PBE+D3(BJ) predicts that a two-dimensional (2D) nanosheet of rhombohedral Sb<sub>2</sub>Se<sub>2</sub>Te [R-3m] (2 layers) has an ionization energy of 5.1 eV.
PBEsol+D3(BJ) predicts that cubic SrF2 [Fm-3m] has a formation energy of -4.2 eV per atom. Measurements on SrF2 (Fm-3m) find a formation enthalpy of -1217 kJ/mol (298 K, experimental value from the JANAF tables).
DFT-PBEsol gives triclinic Rb<sub>2</sub>Au<sub>2</sub>IBr<sub>5</sub> [P1] an electron effective mass of 0.14 electron masses.
DFT-PBE predicts that the neutral H interstitial (H<sub>i</sub>) in trigonal IrCu<sub>2</sub> [P-3m1] (under -1.5% of biaxial strain in the (0001) plane ({111} on the underlying cubic axes), 27-atom cell, Cu-rich) has a formation energy of 0.4 eV.
DFT-r2SCAN predicts that a two-dimensional (2D) nanosheet of Bi<sub>3</sub>SbAs<sub>2</sub>Se<sub>3</sub>Te<sub>6</sub> (remark: doubtful) has an ionization energy of 5.7 eV.
HSE06@PBE predicts that orthorhombic Na<sub>2</sub>LiN<sub>3</sub>O<sub>6</sub> [Imm2] has a theoretical band gap of 4.2 eV.
DFT-PBEsol gives a (110) slab of CsCl-type TiZn (8.8 Å film) a surface energy of 2.1 J/m².
DFT (LDA) gives a sheet of Sb2Se3 [Pnma] (1 layer) a hole mass (harmonic mean over directions) of 0.567 m_e.